DFT results

With r2SCAN+rVV10, we obtain for LaPdSb (F-43m, No. 216) a shear modulus μ of 36.4 GPa, a Young's modulus of 95.7 GPa, a lateral contraction ratio ν of 0.32, a ρ_calc of 7.76 g/cm3, a bulk modulus −V(∂P/∂V) of 86.4 GPa and a universal anisotropy index (5G_V/GR + KV/KR − 6) of 0.31.

With r²SCAN, we obtain for Ba2NiCuAs2 (P-6m2, No. 187) an average interband ε₂ between 800 and 2500 nm of 12.

With r²SCAN, we obtain for MgTiB4 (P6/mmm, No. 191) an imaginary part of the dielectric constant due to interband transitions at 3 eV of 9.6 and an imaginary part of the dielectric constant due to interband transitions at 5 eV of 7.3.

With r²SCAN, we obtain for UGeSe (I4/mmm) a volume of 22.6 Å³/atom. Experimentally, UGeSe (I4/mmm) has a volume of 21.87 Å³/atom (diffraction).

Calculations on Ag2Se2O7 (C2/m) with r2SCAN shifted to the HSE06 gap yield a refractive index nb at 589 nm of 2.05, a RI at 589 nm (27° from the c axis) of 2.06 and a real part of the refractive index at 589 nm with the electric field 17° off the a axis of 2.19.

With r²SCAN, we obtain for LaScAgGa (F-43m) an enthalpy of formation of -0.41 eV per atom.

Calculations on Sc3Co2Ge7 (Cmmm, No. 65) with r²SCAN yield a K0 of 109 GPa.

Calculations on defect chalcopyrite ZnGa2Te4 with r²SCAN yield a r2SCAN-calculated gap in the absence of spin-orbit effects of 1.41 eV. When ZnGa2Te4 (I-4) is measured, the band gap is 1.35 eV (defect chalcopyrite, 298 K).